Task: estimate the r²SCAN result for CaBiPO₆ (P312, trigonal).
Answer: static k value 12.0

Task: estimate the rSCAN result for the La-Zn compound LaZn₂ (P6/mmm, hexagonal).
Answer: density of electronic states g(E) within roughly 0.4 eV on either side of the Fermi level 0.874 states/eV per atom

Task: estimate the MACE-MPA-0 (machine-learned potential) result for the Sc-Ni-Al compound ScNi₅Al₄ (P4/mmm, tetragonal) (remark: without LO-TO splitting).
Answer: ω_max(Γ) 340 cm-1

Q: What does GGA-PBEsol give for strontium platinum oxide (SrPtO₃) (Cmcm, orthorhombic)?
A: The frequency of the lowest Γ-point optical mode (negative values denote imaginary frequencies) is 103.4 cm-1.

Q: What does WC give for LaBiScAlO₆ (R3, rhombohedral)?
A: The theoretical E_gap is 2.74 eV.

Task: estimate the LAK result for the Pt-Al compound Pt₅Al (P4/mmm, tetragonal).
Answer: formation energy -0.43 eV per atom

Q: What does GGA-PBEsol give for aluminium monoselenide (Pnnm, orthorhombic)?
A: The frequency of the lowest Γ-point optical mode (negative values denote imaginary frequencies) is 51.83 cm-1, the mean electronic dielectric constant ε_∞ is 7.006 and the mean long-wavelength refractive index is 2.647.

Q: What does r²SCAN give for YBS₃ (C2/m, monoclinic)?
A: The calculated density is 3.572 g/cc, the mean nearest-neighbour distance is 2.092 Å, the lattice parameter a is 10.75 Å, the b is 8.089 Å, the c is 4.193 Å and the angle β between the conventional lattice vectors a and c is 92.60 °.

Q: What does r²SCAN give for the Ti-Rh-Co-Al compound Ti₃Rh₂CoAl₃ (P6̄2m, hexagonal)?
A: The formation energy is -0.72 eV per atom.

Task: estimate the SevenNet-l3i5 (machine-learned potential) result for Cs₂HfCl₄Br₂ (I4/mmm, tetragonal).
Answer: formation energy -1.98 eV per atom

Task: estimate the GGA-PBEsol result for the Ti-Co-Ni-Al compound TiCoNiAl₃ (I4/mmm, tetragonal).
Answer: mean atomic volume 12.9 A^3/atom

Task: estimate the r²SCAN result for zirconium palladium silicide (ZrPd₃Si₂) (P6/mmm, hexagonal).
Answer: compression modulus 171 GPa

Q: What does PET-MAD-S 1.6 (machine-learned potential) give for cesium calcium cadmium sulfide (Cs₂CaCd₂S₄) (C2/m, monoclinic)?
A: The shear modulus (VRH average) is 16.41 GPa, the E_VRH is 41.19 GPa, the isotropic Poisson ratio (VRH) is 0.255, the speed of sound (longitudinal, polycrystalline) is 3.463 km s⁻¹, the transverse sound velocity v_t of the polycrystalline aggregate is 1.986 km s⁻¹ and the θ_D from the mean sound velocity is 213.2 K.

Task: estimate the r2SCAN+SOC result for the Mo-Pt compound MoPt₂ (Immm, orthorhombic).
Answer: mean atomic volume 15.1 A^3/atom
Measurements on it find a volume of 15.06 Å³/atom (diffraction).

Q: What does r2SCAN+D3(BJ)-ATM+SOC give for hafnium platinum tin sulfide (HfPtSn₂S₈) (C2/m, monoclinic)?
A: The theoretical E_gap is 0.96 eV.

Task: estimate the r2SCAN+SOC result for NiAs-type IrSn.
Answer: density of electronic states g(E) within roughly 0.2 eV on either side of the Fermi level 0.438 states/eV per atom and ⟨v_F⟩ 6.816 10⁵ m/s